First-principles data

In experiments on unstrained Bi2Se3 (R-3m), the volume is 28.38 Å³/atom (diffraction). According to r²SCAN+SOC, Bi2Se3 (dibismuth triselenide) (space group P21/m) (biaxial ε∥ = -1.5%, (100) plane) has a V/N of 31.5 Å³ per atom.
According to r2SCAN, ordered Hf0.5Zr0.5B (space group Amm2) has a V/N of 13.2 Å³ per atom.
Experimentally, Na2SnTeO6 (P21/c) has a volume of 11.35 Å³/atom (diffraction). At the PBEsol level, Na2SnTeO6 (space group R-3) shows a V/N of 11.7 Å³ per atom.
Experiment gives HgCl2 (Pnma) a volume of 27.37 Å³/atom (diffraction). According to rVV10, HgCl2 (space group P3m1) has a V/N of 26.0 Å³ per atom.